Calculated properties

1. tetragonal Cs₄VSiP₄ (space group P4₂/m, #84): r²SCAN theoretical energy band gap 0.11 eV
2. tetragonal NdThGeP (space group I4₁md, #109): r2SCAN+rVV10 crystal density 7.47 g/cm3, decomposition energy ΔEd (compound minus competing phases) 13 meV per atom, D(EF) 0.20 per eV per atom
3. BaMnFeAs2 (space group Cccm): r²SCAN heat of formation -0.81 eV per atom
4. orthorhombic Sr₃VHO₄ (space group Pmmm, #47), u: 5.8, double counting: following, kelvin: 600: PBEsol+DMFT at 600 K with U = 5.8 eV spectral weight on magnetic ions normalised to the total at the poorer edge of the DMFT energy gap, assigned 0 if there is no gap or a broad band sets it 0.0 %
5. rhombohedral CuScO₃ (space group R3̄, #148): r²SCAN crystal density 4.91 g/cm3, decomposition energy ΔEd (compound minus competing phases) 128 meV per atom, atomisation energy per atom 5.40 eV per atom
6. tetragonal In₄AsP₃ (space group I4̄2m, #121), gap: G0W0, wavelength: 589, thickness: 500: r2SCAN with independent particles and G0W0's gap, where absorption reaches 1 per μm photon energy at which the absorption coefficient reaches 1 μm⁻¹ 1.14 eV
7. triclinic Mn₄NBr₅ (space group P1, #1): r2SCAN+U+rVV10 net magnetization 0.50 μ_B/atom
8. B2 AuZn: r²SCAN mean atomic volume 15.6 Å3/atom [experiment: volume 15.48 Å³/atom (diffraction)]